Simulation summary

half-Heusler ZrCoSb (F-43m); r2SCAN meta-GGA; formation energy: -0.77 eV per atom
beta-PbF2; r2SCAN+D3; bulk modulus: 79 GPa; vs observed: bulk modulus 63 GPa (at 296 K, from adiabatic elastic data)
Co2Al5 (P63/mmc, no. 194); rev-vdW-DF2; volume: 13.7 Å³ per atom; vs observed: volume 13.67 Å³/atom (diffraction)
delta-MoN (P63mc, no. 186); r2SCAN0; magnetic moment: 0.05 μB per atom